Calculated properties

Formula  Symmetry  Case  Functional  Remark  Result  experiment
ZrO2  Pca21  (100) surface, 10.5 Å film  DFT (PBE)  -  theoretical energy gap 3.6 eV  bulk ZrO2 (P21/c): band gap = 5.5 eV
antimony selenide  Pnma  As dopant on a Se site (3-fold site), substitution level 1/24  PBE+D3(BJ)  -  ΔE_sub 1.2 eV  -
WTi3C4  R-3m  (11-20) surface, 7.7 Å film  DFT (PBE)  -  surface energy σ 3.3 J/m²  -
GaAl2As3  Imm2  -  DFT (PBEsol)  -  cell length a 4.024 Å; b 12.06 Å; cell parameter along the c axis 5.683 Å  -
Cd2ZnCuGe2O8  Pm  -  DFT (PBEsol)  -  D_calc 6.815 g/cm³; mean distance to the closest neighbouring atom 1.979 Å; cell length a 5.597 Å; b 2.936 Å; cell parameter along the c axis 9.298 Å; β angle of the conventional unit cell 90.21 °  -
TaVTe8  P422  -  DFT (PBE)  -  density of electronic states g(E) within roughly 0.4 eV on either side of the Fermi level 0.357 states/eV per atom; near-E_F spin polarization 5.01 %; maximum atom-resolved spin moment 0.620 μB  -
PdNiGe  Pmn2_1  (100) face, 5.9-Å-thick slab  r2SCAN meta-GGA  -  WF 4.7 eV  -
ordered Ta1.5Nb1.5CN2  Cm  Si dopant on a C site (next to 4 Nb and 2 Ta), doped with 16.7% silicon  DFT (PBEsol)  -  density of electronic states g(E) within roughly 0.4 eV on either side of the Fermi level 0.357 states/eV per atom  -
RuIrGaAl  P4mm  (110) face, 8.5-Å-thick slab  DFT (PBEsol)  -  surface energy σ 2.2 J/m²  -
Fe3NiAs2  Pmn2_1  -  DFT (PBEsol)  -  magnetization M 0.7 μB/atom  -
Pt3Pd2  C2/m  (001) surface, 4.4 Å film  DFT (PBEsol)  -  WF 5.1 eV  -
PbCdSnTe3  P3m1  neutral antisite Sn on the Te sublattice (next to 3 Pb and 3 Sn), 24-atom cell, chemical potentials of the pure elements  DFT-LDA  doubtful  E_f 1.3 eV  -
InAlSb2  P3m1  -  HSE06@PBE  -  theoretical largest E_g near the Fermi energy 1.022 eV; theoretical energy of the lowest unoccupied state relative to the highest occupied state 1.022 eV  -
ordered Si0.25Ge0.75SSe  P1  -  DFT-LDA  -  average distance between Si and its 4 nearest neighbours 2.168 Å  -
titanium  -  (001) surface slab, thickness ~12 Å, Ag replacing the outermost Ti atoms  DFT-LDA  -  density of electronic states g(E) within roughly 0.2 eV on either side of the Fermi level 1.165 states/eV per atom  -
sapphire (alumina)  -  -  PBEsol+D3  -  ΔH_f -3.1 eV per atom  formation enthalpy = -1675.7 kJ/mol (α)